Pb3S2Se (P-3m1) (under biaxial strain of -1% in the (0001) plane) was studied in WC, where its calculated band gap equals 0.15 eV.

Within PBE0@PBE, Cs2ZrI6 (Fm-3m) (+0.8% biaxial strain in the (001) plane) is found to have a calculated band gap of 3.66 eV.

WSe3 (P4/mbm) ((001) in-plane biaxial strain of +1.5%, no out-of-plane cell relaxation) was studied in HSE06@PBE, where its calculated band gap equals 0.97 eV.

Within WC, ordered Sn0.5Ge0.5S (R-3m) is found to have a calculated band gap of 0.00 eV.

InGa5P3As3 (Pm) ([100] axis strained uniaxially by -4.5%) was studied in HSE06@PBE, where its calculated band gap equals 1.33 eV.

Within DFT (PBEsol), CuO (P42/mmc) (+1% uniaxial strain along [110]) is found to have a calculated band gap of 0.00 eV.

ordered Ga0.125Al0.875P (Pm) ([010] axis strained uniaxially by -2%) was studied in r2SCAN meta-GGA, where its calculated band gap equals 1.92 eV.

Within PBEsol+D3(BJ), KLuS2 (R-3m) (under biaxial strain of +3% in the (10-10) plane) is found to have a calculated band gap of 1.85 eV. In the lab, KLuS2 (R-3m) shows an optical gap of 4.03 eV (at room temperature, by photoluminescence excitation, on Eu-doped single-crystalline platelets).